## RuCo7 (Pmmm)
SevenNet-0 (machine-learned potential) results
atomic volume: 11.1 Å3/atom

## In3Ga4P6As (R3m), (0001) biaxial strain, ε = +3%
r2SCAN meta-GGA results
atomic volume: 24.0 Å3/atom

## PuIn3 (Pm-3m)
GGA-PBEsol results
atomic volume: 23.8 Å3/atom

## TiNiAl3 (P3m1)
EAM (force field) results
atomic volume: 17.3 Å3/atom

## In2Al5As6Sb (R3m), -0.75% [1-100] uniaxial strain
PET-MAD-S 1.6 (machine-learned potential) results
atomic volume: 25.1 Å3/atom

## C20H10N4O2 (P-1), at 4 GPa
PET-OMat-S+D3(BJ) (machine-learned potential) results
atomic volume: 8.5 Å3/atom
expt.: C20H10N4O2 (P-1) at ambient pressure: volume 10.30 Å³/atom (296 K, diffraction)

## W2MnPd9 (P4/mmm)
r2SCAN meta-GGA results
atomic volume: 14.9 Å3/atom

## HfTiO4 (I-4m2)
DFT-LDA results
atomic volume: 12.3 Å3/atom

## MgPd5Sn (P4/mmm)
PET-OMat-S (machine-learned potential) results
atomic volume: 17.4 Å3/atom

## CaNi2Sb2 (P4/nmm)
GGA-PBEsol results
atomic volume: 19.3 Å3/atom

## Eu4Sb2O (I4/mmm), (001) biaxial strain, ε = +0.8%
GGA-PBEsol results
atomic volume: 27.0 Å3/atom

## PbSn2Se2Te (Cmc21)
PET-OMat-S (machine-learned potential) results
atomic volume: 31.8 Å3/atom

## VMn2Sn (P4/mmm)
TM results
remark: doubtful
atomic volume: 14.1 Å3/atom

## Sc4CoCu3 (P4/mmm), (001) biaxial strain, ε = -1.2%
GGA-PBEsol results
atomic volume: 15.9 Å3/atom

## Mn5Fe2Ni7 (P4/mmm), +2.4% biaxial strain in the (001) plane
SevenNet-l3i5 (machine-learned potential) results
atomic volume: 12.2 Å3/atom

## C6H7N3O3 (P21/c)
rVV10 results
atomic volume: 8.9 Å3/atom
expt.: volume 9.46 Å³/atom (173 K, diffraction)

## NbPd3Pt5 (Imm2)
MACE-MPA-0 (machine-learned potential) results
atomic volume: 15.7 Å3/atom

## AuCu2GeTe4 (I-42m), (001) biaxial strain, ε = +3%
r2SCAN meta-GGA results
atomic volume: 27.9 Å3/atom

## rocksalt SnTe, -0.8% [001] uniaxial strain
OFR2 results
atomic volume: 31.0 Å3/atom
expt.: unstrained SnTe (Fm-3m): volume 31.11 Å³/atom (diffraction)

## W2CrSe4Te2 (P3m1), at 2 GPa
r2SCAN+rVV10 results
atomic volume: 21.5 Å3/atom

## Mo2Cr2C3 (C2/m), +1.5% uniaxial strain along [010]
SevenNet-l3i5 (machine-learned potential) results
atomic volume: 11.0 Å3/atom

## CdZn4Se3Te2 (Cm)
GGA-PBEsol results
atomic volume: 25.5 Å3/atom

## MgPb4S4Se (R3m)
PET-OMAD-S (machine-learned potential) results
atomic volume: 24.6 Å3/atom

## BaIn (P-1)
SevenNet-0 (machine-learned potential) results
atomic volume: 39.6 Å3/atom

## beta-SnSe (Cmcm), at 0.5 GPa
r2SCAN+rVV10 results
atomic volume: 26.1 Å3/atom
expt.: SnSe (Fm-3m) at ambient pressure: volume 27.27 Å³/atom (diffraction)

## CuSnZn2O4 (Imm2), at 4 GPa
rev-vdW-DF2 results
atomic volume: 13.6 Å3/atom

## orthorhombic MnCoSi (Pnma), +1% [010] uniaxial strain
r2SCAN meta-GGA results
atomic volume: 12.1 Å3/atom
expt.: unstrained MnCoSi (Pnma): volume 12.27 Å³/atom (diffraction)

## GeTiO3 (P4mm), at 12 GPa
AM05 results
atomic volume: 11.1 Å3/atom

## Pb2Al2O5 (Immm)
SevenNet-l3i5 (machine-learned potential) results
atomic volume: 21.3 Å3/atom

## 4H-Ge (P63/mmc)
GGA-PBEsol results
atomic volume: 22.8 Å3/atom
expt.: Ge (Fd-3m): volume 22.63 Å³/atom (298 K, diffraction)

## TaWTiS6 (Cm)
rev-vdW-DF2 results
atomic volume: 18.6 Å3/atom

## NaVS2 (R3m)
GGA-PBEsol results
remark: not the ground state
atomic volume: 17.6 Å3/atom
expt.: volume 16.98 Å³/atom (diffraction)